First-principles data

- HgAu2SiS4 (space group I-42m, no. 121): HSE calculated band gap 0.69 eV
- Na2MgSiO4 (space group Pc, no. 7): r²SCAN calculated band gap 4.56 eV
- K2Pb2O3 (space group I213, no. 199): HSE calculated band gap 2.26 eV
- disodium cyanamide (space group C2/m, no. 12): HSE calculated band gap 4.52 eV
- BaLa2H7 (space group I4/mmm, no. 139): r²SCAN calculated band gap 0.00 eV
- claudetite (arsenic trioxide): r²SCAN+rVV10 calculated band gap 4.20 eV; vs lab value: band gap = 4.0 eV (monoclinic)
- rubidium hexafluoroantimonate (space group R-3, no. 148): HSE calculated band gap 7.75 eV
- Na4ReN3 (space group Cc): r²SCAN calculated band gap 2.91 eV
- BaSrNI (space group R-3m, no. 166): HSE calculated band gap 2.36 eV
- cubic zinc selenide: G0W0 with spin-orbit coupling calculated band gap 2.70 eV; vs lab value: band gap = 2.8 eV (0 K)
- BaS4O13 (space group C2/c, no. 15): HSE calculated band gap 7.05 eV
- orthorhombic magnesium silicon nitride: an optimally tuned hybrid calculated band gap 6.39 eV; vs lab value: band gap = 5.6 eV (wurtzite-type superstructure, orthorhombic, powder, X-ray absorption and emission spectroscopy)
- Hf6NiBi2 (space group P-62m): r²SCAN calculated band gap 0.00 eV
- Rb2K4Zn2O5 (space group P42/mnm, no. 136): HSE calculated band gap 2.94 eV
- Cu3AsS4 (space group I-42m): HSE calculated band gap 0.71 eV; vs lab value: band gap = 1.2 eV
- Ca3Ga2O6 (space group I4/mmm, no. 139): HSE calculated band gap 3.29 eV